Calculations on La6SnSiC2 (Fm-3m) with LAK yield a DOS within ~0.4 eV of E_F of 0.500 states/eV per atom.
Calculations on tetragonal Mg5Ti3 (I4/mmm, tetragonal) with MS2 yield an atomic volume of 19 Å³/atom.
With r2SCAN, we obtain for tetragonal Na2BrCl (P4/nmm, tetragonal) (superlattice period 4 + 4) an atomic volume of 24 Å³/atom.
With r2SCAN, we obtain for Zr2CoNi (P21/m) (at 12 GPa) a min. optical phonon freq. at Γ (imag. as negative) of 101.4 cm⁻¹.
Calculations on tetragonal Y3Si2N3O4 (I-4m2, tetragonal) with r2SCAN yield a conduction-band effective mass of 0.45 m_0.
Calculations on zinc telluride (ZnTe) (uniaxial strain ∥ [111]: +0.8%) with r2SCAN yield a ΔE vs. the undeformed cell of 0.468 meV/atom and a uniaxial stress (+ tensile, − compressive) of 0.657 GPa.
When unstrained PdSb2 (Pa-3) is measured, the volume is 22.45 Å³/atom (diffraction). Calculations on orthorhombic palladium diantimonide (PdSb2) (Pnnm, orthorhombic) (uniaxial strain ∥ [010]: +1.2%) with PBEsol yield an atomic volume of 23 Å³/atom.
With PBEsol on HSE06 bands + SOC, we obtain for tetragonal Ga3AlP4 (P-4m2, tetragonal) (biaxial ε_∥ = +0.75%, (001) plane) (remark: doubtful) a 300 K electron mobility averaged over x, y and z of 355.5 cm2/V·s, an average electron mobility in the strained plane at 300 K of 508.8 cm2/V·s, an out-of-plane component of the electron mobility μ_n under in-plane strain (300 K) of 48.88 cm2/V·s, a directionally averaged hole mobility at 300 K of 245.7 cm2/V·s, an average μ_h in the strain plane at 300 K of 229.1 cm2/V·s and an out-of-plane hole mobility at 300 K (normal to the strain plane) of 278.9 cm2/V·s.
With PBEsol, we obtain for delta-tungsten mononitride a DOS within ~0.2 eV of E_F of 0.491 states/eV per atom and an average band velocity magnitude at E_F of 7.368 10⁵ m/s.
With HSE06, we obtain for trigonal Li3YP2 (P-3m1, trigonal) a calculated lowest direct bandgap of 1.866 eV.
Calculations on BaSrPb2O6 (I-42m) with HSE06 yield a heat of formation of -1.7 eV atom⁻¹.
With PBEsol, we obtain for cubic Tl2VF6 (Fm-3m, cubic) (uniaxial strain ∥ [111]: +1.6%) a spin polarization near the Fermi level of 100 %, a largest on-site spin moment of 0.832 μB, a ΔE vs. the undeformed cell of 0.222 meV/atom and a uniaxial stress (+ tensile, − compressive) of 0.256 GPa.
As measured, unstrained TiRhAs (Pnma) has a volume of 14.88 Å³/atom (diffraction). Calculations on TiRhAs (F-43m) (+1% uniaxial strain along [111]) with MACE-MPA-0 (machine-learned potential) yield an atomic volume of 17 Å³/atom.
Calculations on Fr2PdH6 (Fm-3m) (at 3 GPa) with PBEsol+D3(BJ) yield an ε(0) of 6.
Calculations on chalcopyrite beryllium silicon nitride (biaxial ε_∥ = +0.75%, (100) plane) with PBEsol on HSE06 bands + SOC (remark: doubtful) yield a 300 K electron mobility averaged over x, y and z of 1045 cm2/V·s and an average electron mobility in the strained plane at 300 K of 1129 cm2/V·s.
With LDA, we obtain for monoclinic CuAl2Se3I (Cm, monoclinic) (pressurized to 2 GPa) an atomic volume of 23 Å³/atom.
With AM05, we obtain for ZrCuAl (Imma) (remark: doubtful: a missing or small moment may come from starting with too little spin, or none) a magnetization M of 0.0 μ_B/atom.
Calculations on orthorhombic ZrCu2Ni2Ga (Imm2, orthorhombic) with HSE12 yield an atomic volume of 13 Å³/atom.
With r2SCAN, we obtain for orthorhombic Al2ZrO5 (Cmcm, orthorhombic) (ε_biax = +1% in the (001) plane, all other strains zero) (remark: without LO-TO splitting) a highest Γ-point phonon frequency of 838 cm⁻¹.
Calculations on monoclinic HfSnSe2Te2 (C2/m, monoclinic) with optPBE-vdW yield a DOS within ~0.4 eV of E_F of 0.196 states/eV per atom.
With r2SCAN, we obtain for tetragonal CdSnSb2 (I-42d, tetragonal) (biaxial ε_∥ = +1.2%, (100) plane) (remark: without LO-TO splitting) a highest Γ-point phonon frequency of 176 cm⁻¹.
Calculations on rhombohedral Li2LuO6Br (R-3, rhombohedral) (pressurized to 8 GPa) with r2SCAN yield a calculated band gap E_g of 2.2 eV.
Calculations on cubic TaPdCu4 (F-43m, cubic) with PBEsol+DMFT yield a max. long-lived d moment (PM state) of 0.000 μB, a highest instantaneous on-site magnetic moment of the d electrons of 0.752 μB and a quasiparticle mass renormalisation of 1.004.
Calculations on monoclinic Al8CoPtNi2 (C2/m, monoclinic) with PET-OMat-S (machine-learned potential) yield a VRH shear modulus G of 15.05 GPa, an isotropic Young's modulus in the Voigt–Reuss–Hill (VRH) scheme of 43.26 GPa, a highest Γ-point phonon frequency of the simulation cell of 361.8 cm⁻¹, a ν_VRH of 0.437, a longitudinal sound speed in the polycrystalline material of 4.821 km s⁻¹ and a speed of sound (shear waves, polycrystal) of 1.609 km s⁻¹.
With PBEsol, we obtain for Zr2CuHg (P4/mmm) (remark: without LO-TO splitting) a highest Γ-point phonon frequency of 177 cm⁻¹.
Calculations on hexagonal V4C2PS (P-6m2, hexagonal) with HSEsol yield a calculated band gap E_g of 0.0 eV.
With HSE06, we obtain for Zn2Ge2P2SbAs (P1) (+2.4% biaxial strain in the (001) plane) a calculated band gap E_g of 1.0 eV.
With PBEsol0, we obtain for PdSnS4 (C2/m) a calculated lowest direct bandgap of 2.350 eV.
Calculations on V2Se (P4/nmm) with HSE06+D3(BJ) (remark: without LO-TO splitting) yield a highest Γ-point phonon frequency of 356 cm⁻¹.
With HSE06, we obtain for tetragonal Ti3Mo3C4N2 (P4mm, tetragonal) an atomic volume of 10 Å³/atom.
In the lab, MgSiO3 (Pbca) at ambient pressure shows a volume of 10.42 Å³/atom (diffraction). With r2SCAN, we obtain for high-pressure clinoenstatite (magnesium metasilicate) (pressurized to 8 GPa) an atomic volume of 10 Å³/atom.
Calculations on orthorhombic TaNbMoMn (Imm2, orthorhombic) with r2SCAN yield a DOS within ~0.4 eV of E_F of 0.648 states/eV per atom.